Calculated properties

According to r2SCAN meta-GGA, germanium disulfide(10-11) in P3221, #154 (8.0 Å thin film) has an ionization potential (IP) of 6.48 eV.

According to DFT (PBEsol), Al_Sn in yuanjiangite (AuSn) (x_Al = 25%) has a cell length a of 4.214 Å, a unit cell dimension c of 5.559 Å, a mean distance between the dopant and its 6 nearest neighbours of 2.768 Å and a ΔV/V (per-atom volumes) of -5.201 %.

At the rSCAN level, Cl substituting for C (next to 5 Ta) in Ta3NbC4 in P-6m2 (1 in 16) (remark: doubtful: it includes the strain energy of another functional's geometry) shows a ΔE_sub of 3.02 eV.

At the DFT (PBEsol) level, Co2AgCu2 in C2/m shows a heat of formation of 0.27 eV per atom.

According to r2SCAN meta-GGA, magnesium peroxide(11-20) in R-3m, #166 (4.8 Å thin film) has an ionization potential (IP) of 4.44 eV.

According to DFT (PBE), As_Se in SrAgSeF in P4/nmm, #129 (x_As = 12.5%) has a cell length a of 4.202 Å, a unit cell dimension c of 9.384 Å, a mean distance between the dopant and its 4 nearest neighbours of 2.667 Å and a ΔV/V (per-atom volumes) of 0.202 %.

At the r2SCAN meta-GGA level, an ultrathin sheet of Ge2PBr shows an ionization potential (IP) of 5.72 eV.

At the MACE-MPA-0 (machine-learned potential) level, Al5InN6 in P31m, #157 shows a Hill-averaged shear modulus G_H of 99.21 GPa, an E_VRH of 250.6 GPa, a ΔH_mix relative to InN (P63mc) and AlN (P63mc) of 16.68 meV/atom, a ν_VRH of 0.263, a Vickers hardness (empirical model) of 14.98 GPa and a longitudinal sound velocity v_l (polycrystalline) of 8.730 km/s.

At the r2SCAN meta-GGA level, Cs2ZrI6 in Fm-3m shows a heat of formation of -1.64 eV per atom.

According to r2SCAN meta-GGA, the (11-20) surface of Al3NPAs in P3m1 (7.3 Å film) has a calculated direct gap E_g,dir of 1.723 eV.

According to DFT (PBEsol), HgZnSeTe in P3m1, #156 has a cell volume per atom of 28.4 A^3/atom.

At the RPBE level, Sb_Ge (site 1 of 5) in Ge5Si2 in C2/m, #12 (x_Sb = 5%) shows a calculated energy of the lowest unoccupied state relative to the highest occupied state of 0.000 eV.

According to DFT (PBEsol), Al_In^0 in InAlAsSb in R3m, #160 (supercell of 28 atoms) has a mean outward displacement of first-shell atoms from the defect site of -0.134 Å and a largest atomic shift in the host crystal of 0.139 Å.

At the DFT (PBE) level, a neutral Si vacancy (6-fold site) in Ge3Si3N8 in R-3m (28-atom cell, from the pure elements) shows a formation energy of 9.03 eV.

At the r2SCAN meta-GGA level, ordered W0.5Mo0.5Ru3 in P-6m2, #187 shows a D(E) averaged from about 0.4 eV below to about 0.4 eV above E_F of 0.932 states/eV per atom.

At the SevenNet-l3i5+D3(BJ) (machine-learned potential) level, an ultrathin sheet of BiSb5Se2Te7 in Cm, #8 (thickness 1 layer) shows a heat of formation of -0.11 eV per atom.

According to r2SCAN meta-GGA, Ba2ZnCdO2Se2 in Pm, #6 has a direction-averaged hole mass m_h (harmonic mean) of 0.556 m_0.

At the DFT-LDA level, Zr substituting for Ti (site 3 of 3) in TiCu in Amm2 (16.7% Zr) shows a D(E) averaged from about 0.4 eV below to about 0.4 eV above E_F of 0.990 states/eV per atom.

At the WC level, C substituting for N (site 2 of 6) in TaVN2 in Cm (16.7% C) shows a D(E) averaged from about 0.4 eV below to about 0.4 eV above E_F of 0.187 states/eV per atom.

At the DFT (PBE) level, alpha-cobalt sulfate shows a cell length a of 5.244 Å, a lattice parameter b of 7.991 Å and a unit cell dimension c of 6.665 Å. As measured, it has a = 5.198 Å (298 K, powder X-ray diffraction, on the paper's own axes).

At the DFT-LDA level, Ga substituting for Pb in PbSO3 in P21/m (1 in 6) shows a total spin moment m_s of the cell of 1 Bohr magnetons and a maximum site-projected spin moment of 0.531 Bohr magnetons.

At the PBE+rVV10L level, CsCl-type cesium iodide(110) (16.5 Å thin film) shows a calculated direct gap E_g,dir of 3.250 eV. As measured, bulk CsI (CsCl type, Pm-3m) has a band gap of 6.1 eV (mostly low-temperature values).

According to DFT (PBEsol), InGa2Al3P6 in Cm has a direction-averaged hole mass m_h (harmonic mean) of 0.276 m_0, a Hill-averaged shear modulus G_H of 45.11 GPa, an E_VRH of 114.5 GPa, a maximum phonon frequency at Γ (simulation cell) of 431.1 cm⁻¹, a ΔH_mix relative to GaAlP2 (R3m) and InAlP2 (R3m) of -2.383 meV/atom and a ν_VRH of 0.269.

According to HSEsol, monoclinic zinc tungstate has a calculated largest energy gap near the Fermi level of 4.178 eV and a calculated energy of the lowest unoccupied state relative to the highest occupied state of 4.178 eV.